First-principles data

A neutral N monovacancy (V_N) (site 5 of 5) in Al2Ga4N5P (P3m1) (36-atom cell, from the pure elements) was studied in PET-OMat-S (machine-learned potential), where its formation energy equals 4.36 eV. Within DFT (PBE), YScAl4N6 (Cm) is found to have a bulk modulus of 184 GPa. Within DFT (r2SCAN), a neutral Sc monovacancy (V_Sc) (site 2 of 3) in InSc3YN5 (Imm2) (30-atom cell, from the pure elements) (remark: doubtful: it includes the strain energy of another functional's geometry) is found to have a formation energy of 9.99 eV. Within DFT (PBE), a Ga-for-Si substitution (Ga_Si) in SnSiS2Se2 (C2) (under +3% of biaxial strain in the (001) plane ({110} on the underlying tetragonal axes), 1 in 5) (remark: doubtful: it includes the strain energy of another functional's geometry) is found to have a substitution energy of 1.04 eV. Within DFT (PBEsol), a neutral Si-on-Ge antisite (next to 1 Ge and 3 Si) in Ge3Si5 (Cmm2) (32-atom cell, Ge-rich) is found to have a formation energy of -0.05 eV. ordered Ga0.6Al0.4P (R3m) was studied in hybrid DFT (HSE06), where its computed smallest direct gap equals 2.661 eV. Within DFT (PBE), wurtzite cadmium telluride (P63mc) is found to have a lattice constant a of 4.658 Å, a lattice constant c of 7.640 Å, a density of 5.552 g/cm³, a mean distance to the nearest neighbour of 2.855 Å and a shortest distance between two atoms of 2.855 Å. As measured, CdTe (P63mc) has a = 4.57, c = 7.47 Å (hexagonal) and a density of 5.9 g/cm³ (wurtzite, 300 K). Within BLYP, SnPbTe2 (R-3m) (remark: doubtful: it includes the strain energy of another functional's geometry) is found to have a formation energy of -0.32 eV per atom. Within DFT (PBE), the (11-20) surface of Hf2N2S (P63/mmc) (3.6 Å film) is found to have an electron affinity of 4.30 eV. Neutral antisite Ga on the In sublattice (Ga_In) (site 1 of 4) in GaIn2P3 (P3m1) (36-atom cell, from the pure elements) was studied in MACE-MPA-0 (machine-learned potential), where its formation energy equals -0.37 eV. ZnO (F-43m) was studied in AM05, where its volume equals 11.8 Å³ per atom. Experiment gives ZnO (P63mc) a volume of 11.80 Å³/atom (diffraction). A neutral interstitial O atom (O_i) in Laves phase Bi2K (24-atom cell, Bi-rich) was studied in DFT (r2SCAN) (remark: doubtful: it includes the strain energy of another functional's geometry), where its formation energy equals -1.33 eV. Hg2PBr (R3m) was studied in DFT-LDA, where its density of states within about 0.2 eV of the Fermi level equals 0.142 states/eV per atom. Within DFT (PBE), the (11-20) facet of PdCo (R-3m) (5.4 Å film) is found to have a mean distance to the nearest neighbour of 2.468 Å, a distance between the film's outermost nuclei of 4.128 Å and a shortest distance between two atoms of 2.376 Å. Within revPBE, the (100) surface of Al5P4As (I-4) (8.8 Å film) is found to have an ionization potential of 5.17 eV. Within DFT (PBEsol), the (11-20) facet of 2H-silver aluminate (4.3 Å film) is found to have a computed band gap of 1.54 eV. When bulk AgAlO2 (orthorhombic β, Pna21) is measured, the band gap is 2.95 eV. The (0001) facet of α-quartz germanium dioxide (9.4 Å film) was studied in DFT-LDA, where its computed smallest direct gap equals 2.893 eV. Measurements on bulk GeO2 (hexagonal, quartz type, P3121) find a band gap of 6.6 eV. PdPt2IrSi4 (Pm) was studied in DFT (PBEsol) (remark: doubtful: it includes the strain energy of another functional's geometry), where its formation energy equals -0.71 eV per atom. Within DFT (PBE), a neutral interstitial N atom (N_i) in D022 vanadium trialuminide (36-atom cell) is found to have a density of states within about 0.4 eV of the Fermi level of 0.355 states/eV per atom. Within DFT (PBE), a Pt-for-Co substitution (Pt_Co) (site 1 of 2) in Co3Nb (P4/mmm) (under -2% of biaxial strain in the (001) plane, 4.17% Pt) is found to have a lattice constant a of 3.557 Å, a lattice constant c of 3.726 Å, a mean distance from the doped site to its 12 nearest neighbours of 2.602 Å and a change in volume per atom of 0.698 %. Within DFT-LDA, V2CB (P4/mmm) is found to have a density of states within about 0.2 eV of the Fermi level of 0.470 states/eV per atom and a mean Fermi velocity of 3.644 10⁵ m/s. Within DFT (r2SCAN), VFe2Co (P4/mmm) (remark: doubtful) is found to have a net magnetic moment of 1.33 μB per atom. The (11-20) facet of In2MgN2 (R-3m) (10.0 Å film) was studied in SevenNet-l3i5 (machine-learned potential), where its surface energy equals 0.98 J/m². The (001) facet of VKSe2 (C2/c) (10.4 Å film) was studied in DFT (PBE), where its density of states within about 0.2 eV of the Fermi level equals 0.831 states/eV per atom.